First-principles data

GW (G0W0 from PBEsol) predicts that CdSe (space group F-43m) (on the lattice of CdS) has a calculated electronic band gap of 1.49 eV. Experimentally, unstrained CdSe (sphalerite, F-43m) has a band gap of 1.7 eV (300 K, direct). vdW-DF2 predicts that ordered Sc0.25Al0.75N (space group Cm, No. 8) (-1% biaxial strain parallel to (100)) has a calculated smallest valence-to-conduction band gap at the same k-point of 3.819 eV. LAK gives AsIn3Sb2 (space group I-4m2, No. 119) (+1.5% biaxial strain parallel to (100)) (remark: doubtful: the gap is so narrow that the bands may be crossed or inverted) a calculated smallest valence-to-conduction band gap at the same k-point of 0.037 eV. DFT (PBE) gives AgCu2Sn (space group F-43m) a unit-cell edge length a of 6.412 angstrom, a crystal density of 8.909 g/cm^3 and a nearest-neighbor distance averaged over all atoms of 2.777 angstrom. PET-OMat-S (machine-learned potential) predicts that ZnGa2Se4 (space group Ama2) has a volume of 25.2 Å3/atom. vdW-DF-cx gives a sheet of MoSnS2Se2 a WF of 5.49 eV. PET-OMat-S (machine-learned potential) gives MnN (space group I4/mmm) a volume of 8.4 Å3/atom. DFT (PBE) gives CN2PbTi2 (space group P3m1, No. 156) (lattice parameters set to Ti2NiCN2 values) (remark: doubtful) an electronic DOS in a window of about ±0.2 eV centered on the Fermi energy of 0.094 states/eV per atom. DFT (PBEsol) predicts that an ultrathin sheet of CuO6Sn5 has an electronic DOS in a window of about ±0.2 eV centered on the Fermi energy of 0.070 states/eV per atom. PBE+D3(BJ) gives ordered In0.25Ga0.75Se0.75S0.25 (space group P3m1, No. 156) a calculated electronic band gap of 0.79 eV. DFT (PBE) gives BrCl2K3 (space group P-3m1, No. 164) a calculated electronic band gap of 4.52 eV. DFT (PBE) predicts that ordered Sn0.5Ge0.5O2 (space group Cmmm, No. 65) (+0.5% uniaxial deformation along [100]) has a wavenumber of the lowest-lying optical phonon at the Brillouin zone centre (negative if imaginary) of 122.5 cm^-1. PW91 gives TiAl2 (space group Cmmm) (+1.2% uniaxial strain along [100]) a calculated electronic band gap of 0.00 eV. rVV10 gives AgW (space group Cmmm, No. 65) (at a pressure of 7.5 GPa) an electronic DOS in a window of about ±0.2 eV centered on the Fermi energy of 0.683 states/eV per atom and a mean carrier speed at the Fermi energy of 5.703 10⁵ m/s. DFT (PBEsol) predicts that ordered SrBiO2Br0.5Cl0.5 (space group Amm2, No. 38) (-2.25% biaxial strain in (001), no Poisson relaxation) has a harmonic average of the effective mass of holes over crystal directions of 2.529 m_e. DFT (r2SCAN) predicts that N7V3W4 (space group P3m1, No. 156) (+1.6% [0001] uniaxial strain, lateral dimensions fixed) has a nearest-neighbor distance averaged over all atoms of 2.134 angstrom, a minimum distance from V to its nearest neighbors of 2.085 angstrom and a maximum first-shell V–neighbour separation r_max of 2.135 angstrom. EAM (force field) gives Fe5Pt3 (space group Im-3m, No. 229) a bulk modulus B_0 of 258 GPa. PET-OMat-S (machine-learned potential) gives zinc-blende CTi an arithmetic mean of the Voigt and Reuss shear moduli of 50.42 GPa, a Young's modulus (Voigt–Reuss–Hill average) of 136.8 GPa, an elastic stiffness constant C11 of 204.5 GPa, an elastic stiffness constant C12 of 136.2 GPa and an elastic stiffness constant C44 of 65.44 GPa. Measurements on CTi (Fm-3m) find a shear modulus of 186 GPa (single crystal, 298 K, carbon-deficient, C/Ti 0.91) and a Young's modulus of 462 GPa (298 K). MACE-MPA-0 (machine-learned potential) gives ScGe2TaO8 (space group I-4) an arithmetic mean of the Voigt and Reuss shear moduli of 78.55 GPa, a Young's modulus (Voigt–Reuss–Hill average) of 208.5 GPa, an elastic stiffness constant C11 of 400.2 GPa, an elastic stiffness constant C12 of 155.0 GPa, an elastic stiffness constant C13 of 123.3 GPa and an elastic stiffness constant C33 of 259.3 GPa. DFT-LDA predicts that Cu2InGaO4 (space group C2/m) (remark: without LO-TO splitting) has a highest Γ-point phonon frequency of 699 cm^-1. DFT (PBEsol) predicts that NbPt2Sc (space group Amm2, No. 38) has a ΔE_f of -0.85 eV per atom. DFT (PBE) predicts that O3Pb2 (space group P2_1/c, No. 14) (+3.6% [100] uniaxial strain, lateral dimensions fixed) has an average electron effective mass of 1.32 m_e. DFT (PBE) predicts that In2O3 (space group Pnma, No. 62) has a volume of 12.8 Å3/atom. Experiment gives In2O3 (R-3c) a volume of 12.61 Å³/atom (diffraction). DFT (PBEsol) gives Ge-IV a volume of 20.9 Å3/atom. When Ge (Fd-3m) is measured, the volume is 22.63 Å³/atom (298 K, diffraction).